According to DFT-LDA, Li2BaCaAs2 (space group No. 164) has a CBM effective mass of 0.43 m_e.
According to DD-r²SCANH, Cs2LiAlCl6 (space group Fm-3m) (+2.25% biaxial strain in the (111) plane, other dimensions held) has a calculated bandgap energy of 7.28 eV.
At the r²SCAN+D3(BJ) level, Ag2CuPSe4 (space group No. 82) shows an average volume per atom of 22.8 A^3/atom.
At the HSEsol level, Ga2AlN2P (space group P3m1) shows a calculated bandgap energy of 0.00 eV.
At the DFT-LDA level, Cs2HgGeSe4 (space group No. 121) (-2.4% strain applied along the [110] axis) shows an elastic strain energy of 0.937 meV per atom and an applied uniaxial stress (σ > 0 for tension) of -0.402 GPa.
According to MVS, MgHgPb2P4 (space group No. 82) has a CBM effective mass of 0.07 m_e.
According to SevenNet-0 (machine-learned potential), Ti2MnB2 (space group No. 65) has a Hill-averaged shear modulus G_H of 114.5 GPa, an E_VRH of 300.5 GPa, a Poisson's ratio (Hill) of 0.312, a longitudinal sound velocity v_l (polycrystalline) of 8.694 km s⁻¹, a polycrystalline shear wave velocity of 4.543 km s⁻¹ and an elastic-constant Debye temperature T_D of 695.2 K.
At the vdW-DF2 level, GaAlTe2 (space group No. 187) shows a wavenumber of the lowest-lying optical phonon at the Brillouin zone centre (negative if imaginary) of 17.50 cm-1.
At the AM05 level, In5GaAs6 (space group No. 156) shows a calculated bandgap energy of 0.00 eV.
At the OFR2 level, Sc3Y2GaN6 (space group No. 187) shows a calculated smallest direct gap of 1.394 eV.
At the PBEsol+SOC level, MoCoRh5Ga (space group No. 47) shows a DOS near E_F (about ±0.4 eV) of 0.885 states/eV per atom.
According to DFT (PBEsol), HgCd2S3 (space group I-4m2) has an average volume per atom of 25.0 A^3/atom.
At the DFT (PBEsol) level, L12 CrNi3 (+2% strain along the [001] axis, no transverse cell relaxation) shows a magnetic moment per atom of 0.54 μB per atom.
At the HSE12+SOC level, Ni2Ge (space group No. 194) shows a calculated bandgap energy of 0.00 eV.
At the GW (G0W0 from HSE06) level, ScInSe2 (space group No. 194) (under biaxial strain of +2% in the (0001) plane, other dimensions fixed) shows a calculated smallest direct gap of 2.267 eV.
At the PET-MAD-S 1.6 (machine-learned potential) level, MgZnSSe (space group No. 123) shows a wavenumber of the lowest-lying optical phonon at the Brillouin zone centre (negative if imaginary) of -100.7 cm-1.
According to DFT (PBEsol), Ge2SiC (space group No. 115) (under 12 GPa pressure) has a DOS near E_F (about ±0.2 eV) of 0.061 states/eV per atom.
At the r²SCAN+rVV10 level, ScCu3 (space group No. 194) shows a formation energy from the elements of -0.16 eV per atom.
According to EAM (force field), D022 TaAl3 (sheared by +1.5% between the [100] and [001] axes) has a wavenumber of the lowest-lying optical phonon at the Brillouin zone centre (negative if imaginary) of 111.4 cm-1.
According to HSE06 hybrid DFT, MgZrCuAg (space group F-43m) has an average volume per atom of 17.7 A^3/atom.
Experimentally, HgWO4 (C2/c) has a volume of 13.47 Å³/atom (295 K, diffraction). According to PET-OMat-S (machine-learned potential), HgWO4 (space group No. 88) has an average volume per atom of 13.8 A^3/atom.
According to PET-OMat-S (machine-learned potential), AgSbSe3 (space group No. 63) has an average volume per atom of 25.5 A^3/atom.
At the SevenNet-0 (machine-learned potential) level, Nb2Pd3 (space group No. 71) shows a wavenumber of the lowest-lying optical phonon at the Brillouin zone centre (negative if imaginary) of 60.54 cm-1.
According to DFT (PBEsol), PbAl4Sb4S (space group R3m) has an average volume per atom of 30.2 A^3/atom.
At the PET-MAD-S 1.6 (machine-learned potential) level, HfSi3C4 (space group No. 115) shows a wavenumber of the lowest-lying optical phonon at the Brillouin zone centre (negative if imaginary) of 129.8 cm-1.
According to DFT (PBEsol), RhZr2 (space group No. 140) has a wavenumber of the lowest-lying optical phonon at the Brillouin zone centre (negative if imaginary) of 89.92 cm-1.
According to r²SCAN+SOC, HfNbW2C4 (space group No. 25) has a DOS near E_F (about ±0.2 eV) of 0.376 states/eV per atom.
At the HSE06 hybrid DFT level, rhombohedral CsGeCl3 (space group No. 160) shows a calculated bandgap energy of 3.08 eV.
According to PET-OMAD-S+D3(BJ) (machine-learned potential), HRhS2 (space group No. 31) (+1% biaxial strain parallel to (010)) has an average volume per atom of 14.6 A^3/atom.
According to SCAN+rVV10, HfZr2S2Se2Te2 (space group No. 8) has an average volume per atom of 26.9 A^3/atom.
At the DFT (PBEsol) level, Cd2MgZn3Te6 (space group No. 1) shows an average volume per atom of 30.8 A^3/atom.
According to HSE06 hybrid DFT, Ti2Al3Ag3 (space group No. 6) (remark: doubtful: the cells may differ in a second way, such as a distortion that only some of them made, so their differences needn't come from the stated change) has a formation energy from the elements of -0.16 eV per atom.